Simulation summary

Compound; Space group; measured; Theory; Remark; Theoretical bandgap energy [eV]
VNb9O25; I-4; -; G0W0 with spin-orbit coupling; -; 3.64
W3Mg3La4O18; C2; -; HSE; -; 4.34
Ga24In8P31N; P1; -; r2SCANh; -; 1.90
FeTi2TaO8; Pmma; -; r2SCAN+U; -; 0.79
ScNiAl2; Cmcm; -; r2SCAN+rVV10; -; 0.00
manganese(IV) oxide (MnO2); Pa-3; MnO2 (β, P42/mnm): band gap 0.26 eV; r²SCAN; -; 1.27
CsSiCl2F3; R3; -; HSE; -; 7.49
samarium tantalum oxynitride (SmTaON2); P212121; -; HSE; 4f levels left out; 2.36
monoclinic BaCO3; P21/m; -; HSE; -; 6.29
Sc4Mg3N6; R-3m; -; r²SCAN; -; 1.27
Sr3PbSe4; Cmmm; -; HSE; -; 2.98
Zn3MgO4; Cmcm; Mg0.25Zn0.75O (alloy, wurtzite, P63mc): band gap 3.8 eV (film, 300 K, optical absorption); an optimally tuned hybrid with spin-orbit coupling; -; 4.24